Computed values

Within HSE06, hexagonal CaYPd4Al2 (#187) is found to have a computed energy gap of 0.00 eV. the (010) orthorhombic zinc selenide surface (#59) (18.4 Å slab) was studied in PBEsol+D3, where its computed energy gap equals 1.40 eV. When ZnSe (F-43m) is measured, the band gap is 2.7 eV (p-type). Within LDA, the (10-10) hexagonal HfZrSn surface (#189) (20.0 Å slab) is found to have a computed energy gap of 0.00 eV. Within LDA, the (100) D1a MoNi4 surface (11.3 Å slab) is found to have a computed energy gap of 0.00 eV. When bulk MoNi4 (I4/m) is measured, the band gap is 0 eV (metallic, no gap). Within r²SCAN+D3(BJ)-ATM, orthorhombic SnPtO4 (#65) is found to have a computed energy gap of 0.19 eV. Within LDA, the (101) tetragonal AgCu5Zn4 surface (#123) (8.6 Å slab) is found to have a computed energy gap of 0.00 eV. the (11-20) trigonal K2AgCoH6 surface (#164) (11.2 Å slab) was studied in HSE06, where its computed energy gap equals 3.24 eV. Within HSE06, the (10-10) trigonal Ag2Cr2TiSe6 surface (#162) (10.8 Å slab) (remark: doubtful) is found to have a computed energy gap of 0.74 eV. Within SG4, the (10-10) rhombohedral CaSbF6 surface (#148) (8.7 Å slab) is found to have a computed energy gap of 0.00 eV. orthorhombic antimony (#74) was studied in N12-SX, where its computed energy gap equals 0.00 eV. Experiment gives Sb (amorphous) a band gap of 0.1 eV. Within HSE06, the (0001) surface of Ag3CuIn3 (P63/mmc) (11.2 Å film) is found to have a computed energy gap of 0.00 eV. MnPt8 (I4/mmm) was studied in PBEsol+DMFT, where its computed energy gap equals 0.00 eV.